Calculated properties

| compound | symmetry | case | method | result | experiment |
|---|---|---|---|---|---|
| α-stannous sulfide | No. 62 | at 4.5 GPa | r2SCAN meta-GGA | a-axis lattice constant 10.92 angstrom; lattice parameter b 3.926 angstrom; c lattice constant 4.222 angstrom; calculated density 5.534 g/cm^3; mean nearest-neighbour distance 2.610 angstrom; shortest Sn–X distance (X in the first shell) 2.610 angstrom | SnS (Pnma): a = 11.4, b = 4.091, c = 4.21 Å (diffraction, on the paper's own axes); SnS (orthorhombic, Pnma) at ambient pressure: density = 5.22 g/cm³ (298 K) |
| SrCuO$_{2}$ | No. 63 | -3% biaxial strain in the (010) plane | r2SCAN meta-GGA | a-axis lattice constant 3.489 angstrom; lattice parameter b 16.45 angstrom; c lattice constant 3.814 angstrom; calculated density 5.556 g/cm^3; mean nearest-neighbour distance 2.066 angstrom; shortest O–X distance (X in the first shell) 1.906 angstrom | SrCuO2 (orthorhombic, zigzag Cu-O chains, Cmcm): a = 3.574, b = 16.332, c = 3.911 Å (powder X-ray diffraction, on the paper's own axes); unstrained SrCuO2 (Cmcm): density = 5.32 g/cm³ (single crystal, X-ray density) |